Simulation summary

- AlB2-type VB2 (P6/mmm): AM05 density of states N(E) averaged over approximately EF ± 0.4 eV 0.394 states/eV per atom
- ReAg2Cl6 (R-3), sheet, 1 layer: HSE06@PBE ionisation energy 7.29 eV
- cubic cesium hexafluorosilicate (Fm3̄m, no. 225), (110) surface, 12.5 Å thick film: r2SCAN meta-GGA CBM depth below vacuum 0.71 eV
- InGaAl2S6 (Cm): DFT (PBE) (remark: doubtful: it includes the strain energy of another functional's geometry) enthalpy of formation -0.78 eV per atom
- chromium antimonide, (101̄0)-oriented film, around 10 Å in thickness: DFT (PBE) magnetic moment 1.48 Bohr magnetons per atom
- zinc-blende cadmium selenide, (110) surface, 4.3 Å thick film: PBE+D4 γ_surf 0.38 J/m²
- boron antimonide, (110)-oriented film, around 8 angstroms thick, outermost antimony swapped out for phosphorus: HSE06 hybrid DFT CBM depth below vacuum 4.47 eV
- orthorhombic SnSi₂Ge₃ (Pmn2₁, no. 31), (100) surface, 8.2 Å slab, dangling bonds saturated with H: DFT (PBE) slab thickness between the outermost non-H nuclei 6.298 Å, closest contact distance among atoms other than hydrogen 2.353 Å
- InAl2As3 (Imm2), (010) surface, 18.7 Å film: HSEsol ionisation energy 5.59 eV
- tetragonal Zr₂N (P4₂/mnm, no. 136): AM05 density of states N(E) averaged over approximately EF ± 0.4 eV 0.503 states/eV per atom
- monoclinic K₂H₄PN (Pm, no. 6): DFT (PBE) (remark: doubtful: the cell and its end members may not have kept one structure) enthalpy of mixing ΔH_mix from the P21/m end members KH₂N and KH₂P 8.656 meV/atom
- orthorhombic ordered GaP₀.₂₅As₀.₇₅ (Pmm2, no. 25), neutral Ga self-interstitial, 32-site supercell: r2SCAN meta-GGA computed widest DOS gap near the Fermi level EF 1.101 eV, computed energy gap between occupied and unoccupied states 0.000 eV [measured: GaP0.25As0.75 (alloy, F-43m): band gap = 1.72 eV (film, photoluminescence)]
- ferroelectric LiNbO3 (R3c), (11-20) surface, 5.1 Å film: DFT (PBE) ionisation energy 6.40 eV
- rhombohedral Sb₂SeTe₂ (R3̄m, no. 166), two-dimensional (2D) nanosheet, 2 layers thick: HSEsol ionisation energy 5.40 eV
- monoclinic Hf₂Si₃C₅ (Cm, no. 8), Ta dopant on a Hf site (site 1 of 2), substituted fraction x = 1/6: r2SCAN meta-GGA (remark: doubtful) c 13.69 Å
- trigonal ordered W₀.₅Mo₀.₅Se₁.₂₅Te₀.₇₅ (P3m1, no. 156), Cl dopant on a Se site (site 4 of 5), substituted fraction x = 1/15: rev-vdW-DF2 unit-cell edge length a 3.385 Å, c 26.84 Å, average distance from the dopant site to its 3 nearest neighbors 2.556 Å, relative change in volume per atom -0.337 %
- cubic Na₃AgLi₄S₄ (P4̄3m, no. 215): PET-OMAD-S (machine-learned potential) incompressibility 36 GPa
- hexagonal NbWSe₂Te₂ (P6̄m2, no. 187), P dopant on a Se site, substituted fraction x = 1/8: rev-vdW-DF2 (remark: doubtful) density of states N(E) averaged over approximately EF ± 0.4 eV 0.578 states/eV per atom
- trigonal Pb₃SnGe₂P₆ (P31m, no. 157): PBE+D3(BJ) (remark: doubtful: the cell and its end members may not have kept one structure) enthalpy of mixing ΔH_mix from the P3m1 end members PbSnP₂ and PbGeP₂ -4.291 meV/atom
- silver subfluoride (Ag₂F) (P3̄m1, no. 164), Cd dopant on an Ag site, substituted fraction x = 1/18: DFT (PBEsol) density of states N(E) averaged over approximately EF ± 0.4 eV 0.141 states/eV per atom
- hexagonal tantalum carbide (P6₃mc, no. 186), neutral Ta vacancy (site 2 of 2), 32-site supercell: r2SCAN meta-GGA density of states N(E) averaged over approximately EF ± 0.4 eV 0.354 states/eV per atom
- 3R-indium monoselenide, two-dimensional (2D) nanosheet, 2 layers thick: HSE06@PBE ionisation energy 6.00 eV
- InGaAlSb3 (P3m1), neutral Al vacancy, 24-atom cell, from the pure elements: PBE+D4 defect formation energy 1.62 eV
- rhombohedral ordered Ge₁.₅Si₁.₅N₄ (R3, no. 146): DFT-LDA computed widest DOS gap near the Fermi level EF 2.932 eV, computed energy gap between occupied and unoccupied states 2.932 eV